Simulation summary

4H-germanium, +5.4% shear strain between [1-100] and [11-20] / Tersoff (force field) / lowest optical-branch frequency at the BZ center (negative for an imaginary mode): 73.57 cm^-1
Hf2ZrSi2N5 (I4/mmm, no. 139) / vdW-DF / density of states within about 0.2 eV of the Fermi energy: 0.343 states/eV per atom
Sc2InN3 (Immm, no. 71), -3.6% uniaxial strain along [100] / HSE / calculated smallest valence-to-conduction band gap at the same k-point: 2.764 eV
anatase (titanium dioxide), +1.5% biaxial strain in the (001) plane / TPSS / calculated smallest valence-to-conduction band gap at the same k-point: 2.485 eV [measured: unstrained TiO2 (anatase, I41/amd): smallest direct gap 3.5 eV]
24R-silicon carbide, +1.2% uniaxial strain along [1-100] / non-SCC DFTB (tight binding) / strain energy: 2.011 meV atom⁻¹ / σ (uniaxial, tension positive): 4.990 GPa
Cu3NbSe3S (R3m, no. 160) / PET-OMat-S (machine-learned potential) / mean atomic volume: 22.5 A^3/atom
2H-SiGe, +1.5% biaxial strain in the (0001) plane / r²SCAN / calculated smallest valence-to-conduction band gap at the same k-point: 0.485 eV
ZnHgI4 (P-4m2, no. 115), -2.4% biaxial strain in the (001) plane / PET-OMat-S+D3(BJ) (machine-learned potential) / mean atomic volume: 37.1 A^3/atom
GeTe, sheet / r2SCAN+rVV10 / orientationally averaged effective hole mass (harmonic average): 0.062 m_e
HfO2 (P42/nmc) / r²SCAN / bulk modulus: 201 GPa [measured: HfO2 (PbCl2 type, Pnma): bulk modulus 340 GPa]
GeS (germanium monosulfide), two-dimensional structure / r²SCAN / electron affinity (EA): 3.31 eV
B6NSb5 (P3m1) / LDA / lowest optical-branch frequency at the BZ center (negative for an imaginary mode): -312.8 cm^-1
TaNbCo6 (P4/mmm, no. 123) / rSCAN / density of states within about 0.2 eV of the Fermi energy: 0.827 states/eV per atom
TaMoS4 (P-6m2, no. 187) / GGA-PBE (remark: doubtful: it includes the strain energy of another functional's geometry) / ΔHf: -1.02 eV/atom
AlNO4 (P3121, no. 152) / SevenNet-0 (machine-learned potential) / Voigt–Reuss–Hill shear modulus: 34.63 GPa / isotropic Young's modulus in the Voigt–Reuss–Hill (VRH) scheme: 87.32 GPa / elastic stiffness constant C11: 80.60 GPa / elastic stiffness constant C12: 34.36 GPa / elastic stiffness constant C13: 44.76 GPa / elastic stiffness constant C33: 178.2 GPa
NaAgCl2 (P3m1) / PW91 (remark: doubtful: it includes the strain energy of another functional's geometry) / ΔHf: -1.16 eV/atom
Ba3Au2O6 (I4/mmm, no. 139) / GGA-PBEsol / lowest optical-branch frequency at the BZ center (negative for an imaginary mode): 50.62 cm^-1
Sc2Ge2Te5 (P-3m1), +1% uniaxial strain along [11-20] / rev-vdW-DF2 / mean atomic volume: 28.7 A^3/atom
CaF2 (calcium fluoride) (Fm-3m, no. 225), +0.75% uniaxial strain along [110] / PET-OMAD-S (machine-learned potential) / mean atomic volume: 13.3 A^3/atom [measured: unstrained CaF2 (Fm-3m): volume 13.59 Å³/atom (diffraction)]
Mg2PBr (P3m1, no. 156) / RPBE+D3 / mean atomic volume: 23.0 A^3/atom
In2AlP3 (P3m1, no. 156) / HSE06@PBE / calculated band gap: 1.77 eV
Ti5Mo2C3N4 (Cm, no. 8), -1.5% biaxial strain in the (001) plane / GGA-PBEsol / lattice parameter along the a axis: 12.91 angstrom / unit-cell parameter b: 2.958 angstrom / unit-cell parameter c: 7.459 angstrom / mass density: 6.559 g/cm³ / nearest-neighbor distance averaged over all atoms: 2.082 angstrom / d_min(Ti–first shell): 2.067 angstrom
HfMoCN (P-6, no. 174), at 12 GPa / GGA-PBEsol / density of states within about 0.4 eV of the Fermi energy: 0.305 states/eV per atom
MnP-type platinum silicide / SevenNet-l3i5 (machine-learned potential) / mean atomic volume: 15.4 A^3/atom [measured: volume 14.79 Å³/atom (diffraction)]
Nb3Ru2Al7 (Fmmm), -1% biaxial strain in the (100) plane / r²SCAN / largest Al–ligand distance in the first coordination shell: 2.829 angstrom / (100) out-of-plane strain: 0.674 %
Ge4S2SeTe (Pm, no. 6) / rev-vdW-DF2 (remark: doubtful) / electron band mass: 0.43 m_e
KNa2AuO2 (I4mm, no. 107) / PBEsol+D4 (remark: without LO-TO splitting) / highest phonon wavenumber at q = 0 (without LO–TO splitting): 590 cm^-1
Ga3B3N5As (Cm, no. 8), +1.6% uniaxial strain along [100] / GGA-PBE / electron band mass: 0.35 m_e
NaSmNi4Si2 (P-6m2, no. 187) / GGA-PBEsol / density of states within about 0.2 eV of the Fermi energy: 1.783 states/eV per atom / DOS spin polarization near EF: 66.21 % / highest spin moment of any atom: 5.386 Bohr magnetons
KAg3Se2 (C2/m, no. 12) / GGA-PBE / calculated band gap: 0.00 eV [measured: optical gap 1.0 eV (roughly, an indirect gap, at an unstated temperature, by UV–vis spectroscopy)]
HfZr5C3N3 (Cm, no. 8) / WC / ΔHf: -1.65 eV/atom
LaSe (lanthanum monoselenide) (Fm-3m, no. 225), on the lattice of LaTe / GGA-PBE (remark: without LO-TO splitting) / highest phonon wavenumber at q = 0 (without LO–TO splitting): 119 cm^-1